* Al3As3Ga3PSb2 (P31m, trigonal): GGA-PBEsol (remark: doubtful) mean electronic relative permittivity 12.07, long-wavelength refractive index (mean over directions) 3.475
* Al2BGaN4 (Pm, monoclinic), neutral gallium vacancy (V(Ga)), 32-atom host supercell: r2SCAN0 computed gap between filled and empty levels 1.568 eV, net spin moment of the cell 3 μB, largest spin moment on one atom 0.614 μB
* Rb2PtI6 (rubidium hexaiodoplatinate) (Fm-3m, cubic), (1 1 1) surface plane, 6.4 Å thin film: GGA-PBEsol electron affinity 4.6 eV
* Ti2ZrNbSi8 (Cm): GGA-PBEsol volume 15 Å³/atom
* Hf5Zr (P-6m2, hexagonal): GGA-PBEsol formation energy 0.0 eV/atom
* MoTaW2 (Cmm2, orthorhombic): PET-OMAD-S (machine-learned potential) shear modulus (Hill average) 93.20 GPa, Young's modulus (Hill average) 249.2 GPa, Poisson's ratio (Hill average) 0.337, longitudinal speed of sound in a polycrystal 4.766 km/s, transverse speed of sound in a polycrystal 2.363 km/s, elastic Debye temperature 313.1 K
* L12 MnPt3 (1 1 1) (Pm-3m, cubic), 9.1 Å thin film: GGA-PBEsol (remark: doubtful: it includes the strain energy of another functional's geometry) surface energy 2.1 J/m2
* AlNbRu2 (Fm-3m, cubic), neutral niobium antisite on the aluminum site (Nb(Al)), 32-atom host supercell: GGA-PBE mean outward shift of the defect site's first shell of neighbours 0.006 Å, largest shift of a host atom 0.038 Å
* AsMo2P3Ta2 (0 1 0) (Cm, monoclinic), 8.3 Å thin film: PET-OMat-S (machine-learned potential) surface energy 2.2 J/m2
* Bi3SbTe6 (R3m, rhombohedral), hafnium substituting for bismuth (Hf(Bi)) (site 2 of 3), site fraction 1/12: r2SCAN+rVV10+SOC (remark: doubtful: it includes the strain energy of another functional's geometry) substitution energy -1.7 eV
* SSeSn (P2/m, monoclinic), nanosheet, layer number N = 1: PET-OMAD-S+D3(BJ) (machine-learned potential) cleavage energy 0.5 J/m2
* S3Sb4Te3 (P2_1/m, monoclinic): MACE-MPA-0+D3(BJ) (machine-learned potential) shear modulus (Hill average) 6.68 GPa, Young's modulus (Hill average) 18.33 GPa, highest zone-centre vibration of the computed cell 304.3 cm⁻¹, Poisson's ratio (Hill average) 0.372, longitudinal speed of sound in a polycrystal 2.423 km/s, transverse speed of sound in a polycrystal 1.095 km/s
* Bi2GeS2Te2 (R3m, rhombohedral): DFT-LDA (remark: without LO-TO splitting) highest zone-center phonon 241 cm-1
* AlCdCuMn (P4mm, tetragonal): MACE-MPA-0 (machine-learned potential) shear modulus (Hill average) 43.36 GPa, Young's modulus (Hill average) 113.5 GPa, elastic constant C11 144.8 GPa, elastic constant C12 57.10 GPa, elastic constant C13 89.39 GPa, elastic constant C33 130.2 GPa
* MnCo (P-6m2), (11-20) surface, 7.3 Å film: GGA-PBEsol (remark: doubtful) mean distance to the nearest neighbour 2.328 Å, distance between the film's outermost nuclei 5.918 Å, shortest distance between two atoms 2.311 Å
* Au6MoPt6W3 (I4mm, tetragonal): MACE-MPA-0 (machine-learned potential) (remark: doubtful: the cell and its end members may not have kept one structure) energy of mixing from Mo2Pt3Au3 and W2Pt3Au3 in the P4mm structure -0.318 meV/atom
* Al2GaO6Y (R3, rhombohedral): GGA-PBE electron effective mass 0.38 m_e
* Al2GaO12P3 (C2, monoclinic): SevenNet-0 (machine-learned potential) volume 14 Å³/atom
* monoclinic InGaO3 (C2/m), (100) surface, 12.7 Å film: r2SCANh computed smallest direct gap 3.296 eV [lab value: bulk InGaO3 (β-Ga2O3 type, C2/m): band gap 3.3 eV (approximate)]
* GaIn2SeTe2 (11-20) (P3m1, trigonal), 6.3 Å thin film: r2SCAN meta-GGA work function 4.6 eV
* Sc3InGa2N6 (C2): GGA-PBE hole mass (harmonic mean over directions) 0.469 m_e, energy of mixing from ScInN2 and ScGaN2 in the C2 structure 13.29 meV/atom
* Cu2Ru (0 0 1) (I4/mmm, tetragonal), 11.6 Å thin film: GGA-PBEsol density of states within about 0.2 eV of the Fermi level 0.956 states/eV per atom
* B2NbTi (Amm2, orthorhombic), neutral titanium vacancy (V(Ti)), 28-site supercell, all Δμ = 0 relative to the elemental phases: GGA-PBEsol formation energy 5.3 eV
* α-cristobalite germanium dioxide: GGA-PBE volume 16 Å³/atom [lab value: GeO2 (P42/mnm): volume 9.22 Å³/atom (diffraction)]
* Mg2N4SiSn (1 0 0) (I-4, tetragonal), 7.1 Å thin film: WC work function 5.2 eV
* CaMn5S6 (C2/m), (100) surface, 5.5 Å film: GGA-PBE (remark: not the ground state) density of states within about 0.2 eV of the Fermi level 0.447 states/eV per atom, spin polarisation near the Fermi level -22.93 %, largest spin moment on one atom 3.722 μB
* LiNa2O6Rh3 (C2/m, monoclinic), neutral rhodium antisite on the sodium site (Rh(Na)), 36-site supercell, all Δμ = 0 relative to the elemental phases: GGA-PBE formation energy 5.0 eV
* Cl6CsPdRb (F-43m, cubic), neutral copper interstitial defect (Cu(i)), 36-atom host supercell: B3LYP (remark: doubtful) net spin moment of the cell 1 μB
* AlNbO4 (aluminum niobate) (Cmmm, orthorhombic), (0 1 0) surface plane, 9.7 Å thin film: GGA-PBEsol (remark: doubtful: it includes the strain energy of another functional's geometry) surface energy 0.5 J/m2
* TiSi (Cmmm): GGA-PBE density of states within about 0.4 eV of the Fermi level 0.620 states/eV per atom
* AlAs6Ga3In2 (Pm, monoclinic), neutral indium vacancy (V(In)) (site 1 of 2), 24-atom host supercell: GGA-PBEsol mean outward shift of the defect site's first shell of neighbours -0.316 Å, largest shift of a host atom 0.455 Å
* ScCu2N2Cl (P-6m2), (11-20) surface, 4.8 Å film: r2SCAN meta-GGA work function 4.7 eV